ZrTiO4 (I-4m2)
functional: DFT (LDA)
calculated VBM–CBM gap: 2.3 eV
experiment: ZrTiO4 (alloy, Pbcn): band gap = 3.65 eV (diffuse reflectance at room temperature)

Zn2SSe (P3m1), +3% uniaxial strain along [11-20]
functional: DFT-r2SCAN
calculated VBM–CBM gap: 1.9 eV

trigonal GaIn₃Te₂Se₂ (P3m1), (0001) in-plane biaxial strain of +1.5%
functional: optB88-vdW
calculated VBM–CBM gap: 0.0 eV

cubic perovskite RbMnF3 (Pm-3m), on the lattice of KMnF3
functional: HSEsol
calculated VBM–CBM gap: 5.3 eV